wurtzite ZnS in P63mc | DFT (LDA) | atomic volume: 18.6 Å^3/atom [measured: volume = 19.81 Å³/atom (diffraction)]
Sr₂ZnSn₂OS₆ in #113 | hybrid DFT (HSE06) | atomic volume: 25.1 Å^3/atom
filled skutterudite PrFe₄P₁₂ | vdW-DF2 | atomic volume: 15.5 Å^3/atom [measured: volume = 14.03 Å³/atom (diffraction)]
BaGd₂ZnO₅ (barium gadolinium zinc oxide) in #62 | DFT-PBEsol | atomic volume: 14.0 Å^3/atom [measured: volume = 14.36 Å³/atom (diffraction)]
rock-salt BaS in #225 | vdW-DF2 | atomic volume: 34.9 Å^3/atom [measured: volume = 32.58 Å³/atom (diffraction)]
C15 YFe₂ in #227 | DFT (LDA) | atomic volume: 14.4 Å^3/atom
geversite (PtSb₂) | OFR2 | atomic volume: 22.5 Å^3/atom [measured: volume = 22.28 Å³/atom (diffraction)]
TlCuSe₂ (thallium copper selenide) in #122 | DFT (LDA) | atomic volume: 24.2 Å^3/atom [measured: volume = 24.81 Å³/atom (diffraction)]
Ru-Ga compound RuGa₂ in #70 | revTPSS | atomic volume: 13.8 Å^3/atom
rhombohedral BiI3 in R-3 | SCAN | atomic volume: 45.3 Å^3/atom [measured: volume = 42.23 Å³/atom (diffraction)]
Fe2As in P4/nmm | revPBE+D3 | atomic volume: 12.1 Å^3/atom [measured: volume = 13.10 Å³/atom (diffraction)]
chalcopyrite CuGaS₂ | hybrid DFT (HSE06) | atomic volume: 18.9 Å^3/atom [measured: volume = 18.75 Å³/atom (diffraction)]
MnPS₃ in #12 | r2SCAN0 | atomic volume: 21.8 Å^3/atom
NbF₅ (niobium fluoride) in #12 | r2SCAN0 | atomic volume: 14.4 Å^3/atom [measured: volume = 14.72 Å³/atom (diffraction)]
green phase BaDy₂CuO₅ | revPBE | atomic volume: 14.4 Å^3/atom [measured: volume = 13.81 Å³/atom (diffraction)]
PdCrO2 in R-3m | r2SCAN+U | atomic volume: 11.2 Å^3/atom
α-quartz GeO2 in P3121 | PET-OMat (a learned potential that was trained on PBE), at its own relaxed structure and not DFT's | atomic volume: 14.4 Å^3/atom [measured: volume = 13.54 Å³/atom (298 K, diffraction)]
LaB₄ (lanthanum boride) in #127 | RPBE | atomic volume: 11.4 Å^3/atom [measured: volume = 11.21 Å³/atom (diffraction)]
antiferroelectric KCN | r2SCAN+D3 | atomic volume: 22.1 Å^3/atom
Tl₂Te (thallium telluride) in #15 | r2SCAN+D3 | atomic volume: 33.5 Å^3/atom [measured: volume = 32.68 Å³/atom (293 K, diffraction)]
spinel CuRh₂S₄ in #227 | BLYP | atomic volume: 18.3 Å^3/atom [measured: volume = 16.76 Å³/atom (diffraction)]
mullite-type PbAlO(BO₃) | hybrid DFT (HSE06) | atomic volume: 11.7 Å^3/atom [measured: volume = 11.33 Å³/atom (diffraction)]
A15 Nb₃Sn | HSEsol | atomic volume: 18.0 Å^3/atom [measured: volume = 18.64 Å³/atom (diffraction)]
Ru2TiSi in Fm-3m | vdW-DF3-opt2 | atomic volume: 13.3 Å^3/atom